Simulation summary

- La2Mn7O10 (space group P-1): r2SCAN+U magnetic moment per atom 0.00 Bohr magnetons per atom
- CuSn2P2 (space group R-3m): PBE cell volume per atom 21.4 Å^3/atom
- K2AuAs (space group Cmcm): PBE ρ 4.72 g/cm3, energy relative to the most stable decomposition products -50 meV atom⁻¹, E_coh 2.47 eV per atom
- manganese metagermanate (space group Pnna): r2SCAN+U ρ 5.59 g/cm3; vs experiment: MnGeO3 (orthopyroxene (enstatite type), Pbca): density 4.777 g/cm³ (X-ray lattice constants)
- CFC-12 (space group Fdd2): r2SCAN+rVV10 magnetic moment per atom 0.00 Bohr magnetons per atom
- KTaN2 (space group P63/mmc): r²SCAN calculated minimum direct band gap 2.23 eV; vs experiment: KTaN2 (Pbca): band gap 2.5 eV (powder, diffuse reflectance)
- Ba2ScReO6 (space group Fm-3m): r²SCAN cell volume per atom 13.6 Å^3/atom
- K2Ta3Se9 (space group Cm), no spin: r²SCAN ρ 5.15 g/cm3, E_coh 4.39 eV per atom, electronic DOS g(E_F) 0.182 per eV per atom